Calculated properties

* AgInS2 (space group P3m1), on the lattice of AgInSe2: LDA lowest optical phonon at the zone centre (negative if imaginary) 43.65 cm⁻¹
* ordered CaZn2Al0.5Ga1.5 (space group C222, no. 21): HSE06 density of states within about 0.2 eV of the Fermi level 0.281 states/eV per atom
* Ni6Se (space group R-3m, no. 166): SevenNet-0 (machine-learned potential) formation energy 0.07 eV per atom
* MoCrMgO6 (space group Cm, no. 8): PBEsol formation energy -2.07 eV per atom
* Co2Cu3 (space group R-3m): r2SCAN+rVV10 net magnetic moment 0.72 μB per atom
* Heusler Co2MnSi (space group Fm-3m, no. 225), +1.2% biaxial strain in the (001) plane: PET-OMat-S (machine-learned potential) volume 11.3 Å³ per atom [experiment: unstrained Co2MnSi (Fm-3m): volume 11.09 Å³/atom (diffraction)]
* D019 Ir3W, -0.8% biaxial strain in the (11-20) plane: r²SCAN lattice constant c 4.369 Å, density 21.96 g/cm³, mean distance to the nearest neighbour 2.699 Å, shortest distance from W to its first shell of neighbours 2.700 Å, longest distance from W to its first shell of neighbours 2.775 Å, strain normal to the (11-20) plane 0.564 % [experiment: unstrained Ir3W (P63/mmc): a = 5.496, c = 4.39 Å (diffraction)]
* Mn6SSeTe4 (space group P3m1, no. 156): MACE-MPA-0 (machine-learned potential) bulk modulus 38 GPa
* cubic Mn3Ga (space group Fm-3m), +3% biaxial strain in the (111) plane: r²SCAN net magnetic moment 0.96 μB per atom [experiment: Mn3Ga (cubic D0_3, Fm-3m): saturation moment per atom 0.133 μB (film, 300 K, on V-buffered MgO, possible atomic disorder)]
* Ga2V5C3 (space group R-3m, no. 166): PET-OMat-S (machine-learned potential) formation energy -0.55 eV per atom
* Zn2Hg4PbCdTe8 (space group Cm, no. 8): SG4 (remark: doubtful: it includes the strain energy of another functional's geometry) formation energy -0.16 eV per atom
* cubic perovskite NiSrO3: r2SCAN+rVV10 (remark: doubtful: it includes the strain energy of another functional's geometry) formation energy -1.84 eV per atom
* NbMo2WO8 (space group P2/m, no. 10), on the lattice of WMo2VO8: r²SCAN mean distance to the nearest neighbour 1.939 Å, mean distance from the Nb site to its 6 nearest neighbours 2.009 Å
* VTiGe2Si2 (space group F222, no. 22): PBEsol elastic Debye temperature 603.5 K
* HfN (space group P-62m, no. 189), +1.5% biaxial strain in the (0001) plane: r²SCAN volume 12.9 Å³ per atom [experiment: unstrained HfN (Fm-3m): volume 11.53 Å³/atom (diffraction)]
* CrHf4C2N3 (space group I4mm, no. 107): r²SCAN (remark: not the ground state) net magnetic moment 0.27 μB per atom
* Zr3AlS (space group Cmcm): OFR2 density of states within about 0.2 eV of the Fermi level 0.738 states/eV per atom
* Ga2TeS (space group P3m1), P3m1 order with 33% unlike pairs: rev-vdW-DF2 formation energy -0.46 eV per atom
* SnGe5Se5Te (space group P3m1, no. 156): r²SCAN hole mass (harmonic mean over directions) 0.454 m_e
* Cu2AgRu (space group P2/m, no. 10), +1.2% biaxial strain in the (001) plane: PBEsol density of states within about 0.2 eV of the Fermi level 0.485 states/eV per atom, mean Fermi velocity 4.707 10⁵ m/s, energy relative to the unstrained cell 4.444 meV/atom, mean in-plane stress, positive in tension 4.381 GPa
* ZnIr3La4 (space group Pmm2, no. 25), +4.5% uniaxial strain along [100]: r²SCAN lattice constant a 4.217 Å, lattice constant b 4.369 Å, lattice constant c 10.86 Å, density 9.939 g/cm³, mean distance to the nearest neighbour 2.835 Å, shortest distance from La to its first shell of neighbours 2.804 Å
* K3BrI2 (space group Imm2, no. 44): PET-OMat-S (machine-learned potential) (remark: without LO-TO splitting) highest zone-center phonon frequency 115 cm⁻¹
* Al2TeS (space group P4/mmm), on the lattice of Ga2TeS: optB88-vdW density of states within about 0.2 eV of the Fermi level 0.357 states/eV per atom, mean Fermi velocity 8.507 10⁵ m/s
* VMoCr2C2 (space group Pm): HSE03 computed band gap 0.00 eV